Task: estimate the GGA-PBE result for Ba₂GaTaO₆ [P4/mmm].
Answer: bulk modulus 144 GPa

Task: estimate the PET-OMat-S (machine-learned potential) result for CoTiNi₂Ge₄ [Pm].
Answer: bulk modulus 117 GPa

Q: What does DFT-LDA give for SiSn [P6̄m2]?
A: The bulk modulus is 64 GPa.

Task: estimate the GGA-PBE result for CdZnS₂ [I4̄2d].
Answer: bulk modulus 61 GPa

Q: What does GGA-PBE give for ZnSiN₂ [P3m1]?
A: The bulk modulus is 166 GPa.

Q: What does WC give for rock salt BaSe [Fm3̄m]?
A: The bulk modulus is 40 GPa.
Measurements on it find a bulk modulus of 43.4 GPa.

Q: What does GGA-PBE give for SnSi₅ [P3m1]?
A: The bulk modulus is 74 GPa.

Task: estimate the PET-OMAD-S (machine-learned potential) result for Sn₄C₃Ge [P4̄m2].
Answer: bulk modulus 99 GPa

Q: What does PET-OMat-S (machine-learned potential) give for MnFeCo₃Ni₃ [P4mm]?
A: The bulk modulus is 166 GPa.

Q: What does revTPSS give for Au?
A: The bulk modulus is 176 GPa.
Experiment gives Au (Fm-3m) a bulk modulus of 173 GPa.

Q: What does DFT-LDA give for wurtzite AlSb [P6₃mc]?
A: The bulk modulus is 56 GPa.
Experimentally, AlSb (F-43m) has a bulk modulus of 59.4 GPa (300 K).

Q: What does r²SCAN give for Th₂SbO₂I [P4mm] (on the lattice of Th2AsO2I)?
A: The bulk modulus is 35 GPa.

Task: estimate the GGA-PBEsol result for Pd.
Answer: bulk modulus 204 GPa
In experiments on it, the bulk modulus is 184 GPa (fcc).

Task: estimate the PET-MAD-S 1.6 (machine-learned potential) result for SrLuAl₄Ge₄ [P2/m].
Answer: bulk modulus 66 GPa

Q: What does PET-MAD-S 1.6 (machine-learned potential) give for Ca3AsF3 [Pm-3m]?
A: The bulk modulus is 45 GPa.

Task: estimate the GGA-PBE result for Ba₂ZrTiO₆ [P4/mmm].
Answer: bulk modulus 153 GPa

Task: estimate the MACE-MPA-0 (machine-learned potential) result for LuNbO₄ [Pmc2₁].
Answer: bulk modulus 136 GPa

Task: estimate the SevenNet-0 (machine-learned potential) result for Ga3N2Sb [P3m1] (remark: doubtful: the cell is unstable against strain in DFT).
Answer: bulk modulus 55 GPa

Q: What does PBE+U give for VFeSb [F-43m] (on the lattice of NbFeSb) (remark: doubtful)?
A: The bulk modulus is 115 GPa.

Task: estimate the PET-OMat-S (machine-learned potential) result for ScTiN2 [P4mm].
Answer: bulk modulus 223 GPa

Q: What does MACE-MPA-0 (machine-learned potential) give for TaWCo₄ [F4̄3m]?
A: The bulk modulus is 244 GPa.

Q: What does DFT-LDA give for rock salt CdTe?
A: The bulk modulus is 66 GPa.
As measured, CdTe (Fm-3m) has a bulk modulus of 68.7 GPa (6-coordinate, high-pressure phase).

Q: What does PET-OMat-S (machine-learned potential) give for FeMn₃PtNi₃ [P4̄m2]?
A: The bulk modulus is 108 GPa.

Q: What does GFN1-xTB (tight binding) give for B1 InP?
A: The bulk modulus is 100 GPa.
In experiments on InP (Fm-3m), the bulk modulus is 130 GPa (6-coordinate, high-pressure phase).

Q: What does GGA-PBE give for Ru [Fm-3m]?
A: The bulk modulus is 307 GPa.
Experiment gives Ru (P63/mmc) a bulk modulus of 321 GPa.

Q: What does GGA-PBEsol give for Zn₂STe [P3m1]?
A: The bulk modulus is 60 GPa.

Task: estimate the GGA-PBE result for zinc blende HgSe (on the lattice of CdSe).
Answer: bulk modulus 49 GPa
Experiment gives unstrained HgSe (F-43m) a bulk modulus of 51.66 GPa (ultrasonic elastic constants).

Task: estimate the MACE-MPA-0 (machine-learned potential) result for CdMg₃SeTe₃ [Pmm2].
Answer: bulk modulus 36 GPa

Q: What does MACE-MPA-0 (machine-learned potential) give for PdCdInZn [P4mm]?
A: The bulk modulus is 71 GPa.

Q: What does PET-OMat-S (machine-learned potential) give for NbSiC2 [P63mc]?
A: The bulk modulus is 185 GPa.

Task: estimate the MACE-MPA-0 (machine-learned potential) result for MgCdZnO3 [Imm2].
Answer: bulk modulus 105 GPa

Q: What does PET-OMat-S (machine-learned potential) give for RbMgNdHg [F-43m] (remark: not the ground state)?
A: The bulk modulus is 22 GPa.